Computed values

formula  space group  system  theory  remark  result  measured
LuZr  Cm  -  PET-OMAD-S (machine-learned potential)  -  V/N 24.4 Å^3/atom  -
WGe2  I4/mmm, no. 139  (100) plane strained biaxially by +0.5%  PBEsol  without LO-TO splitting  top zone-centre optical mode 265 cm^-1  -
BiAlO3  P63/mmc, no. 194  -  revPBE  -  ΔEf -1.74 eV atom⁻¹  -
Ti4MoN5  R-3m, no. 166  uniaxial [0001] strain of +3%, laterally clamped  PET-OMAD-S (machine-learned potential)  -  strain-induced change in total energy 10.20 meV atom⁻¹; axial stress under uniaxial loading (tensile positive) 11.52 GPa  -
CdIn4As4O  R3m, no. 160  -  HSEsol  -  calculated band gap 0.00 eV  -
c-BAs  -  P = 3 GPa  LDA  -  electron effective mass m* 0.29 mₑ  -
SrPbTi2O6  P4/mmm, no. 123  -  LAK  -  V/N 12.4 Å^3/atom  -
SnCuO2  P4mm  at 3 GPa  PBE+D3(BJ)  -  N(E) within ~0.2 eV of EF 0.477 states/eV per atom; Fermi velocity averaged over the Fermi surface 3.305 10⁵ m/s  -
Al2O3  R3m, no. 160  -  LDA  -  V/N 8.9 Å^3/atom  Al2O3 (R-3c): volume 8.47 Å³/atom (diffraction)
BeSiCS  -  two-dimensional crystal  RPBE+D3+SOC  -  ΔEf 0.17 eV atom⁻¹  -
MgCu3O4  Pm  -  PET-OMat-S (machine-learned potential)  -  V/N 11.7 Å^3/atom  -
Na3As  Fm-3m, no. 225  ε_[110] = -0.5%, uniaxial  PBEsol  -  strain-induced change in total energy 0.116 meV atom⁻¹; axial stress under uniaxial loading (tensile positive) -0.147 GPa  -
MoCuAl  Imma, no. 74  P = 12 GPa  PBEsol  -  calculated band gap 0.00 eV  -
Mo3VS7Se  P3m1  -1.5% biaxial strain in the (0001) plane  rev-vdW-DF2  -  unit-cell parameter a 3.136 Å; length of lattice vector c 24.73 Å; mass density 5.064 g cm⁻³; avg. NN distance rNN 2.396 Å; minimum first-shell coordination distance d_min of Se 2.519 Å; longest center-to-vertex distance in the Se coordination polyhedron 2.519 Å  -
YScAlN3  P3m1  -  PET-OMAD-S (machine-learned potential)  -  elastic tensor component C44 115.5 GPa; νH 0.252; longitudinal acoustic velocity (polycrystalline average) 8.380 km/s; transverse acoustic velocity vT in polycrystalline form 4.826 km/s; Debye characteristic temperature from elastic data 712.9 K  -
ZrTiN2  R-3m  -3.6% biaxial strain in the (0001) plane  LDA  -  V/N 9.9 Å^3/atom  -
Zn2WGeO6  R3, no. 146  -  SevenNet-l3i5 (machine-learned potential)  -  V/N 12.5 Å^3/atom  -
AgAlW2O8  C2/c, no. 15  -  PET-MAD-S 1.6 (machine-learned potential)  -  lowest Γ-point phonon frequency excluding acoustic modes (imaginary reported as negative) 66.60 cm^-1  -
W2PtNi  Pmmm, no. 47  (001) plane strained biaxially by +1.5%  PET-OMat-S (machine-learned potential)  without LO-TO splitting  top zone-centre optical mode 221 cm^-1  -
MgCd2ZnTe4  Cm, no. 8  +4.5% [100]/[010] shear strain  r2SCAN  -  electron effective mass m* 0.13 mₑ  -
Sn5GeSi4  Imm2, no. 44  (001) plane strained biaxially by -2%  LDA  -  longest center-to-vertex distance in the Sn coordination polyhedron 2.767 Å; strain perpendicular to the (001) plane 1.767 %  -
SnSiO4  Cmmm, no. 65  (001) plane strained biaxially by +2%  PBEsol+D3(BJ)  -  hole effective mass mh* harmonically averaged over directions 1.395 mₑ  -
khatyrkite (Al2Cu)  -  -  PBEsol  -  V/N 14.5 Å^3/atom  volume 14.96 Å³/atom (diffraction)
Cs4HFBr2  Cmmm, no. 65  (010) plane strained biaxially by -2.4%  PBE  doubtful  hole effective mass mh* harmonically averaged over directions 5.922 mₑ  -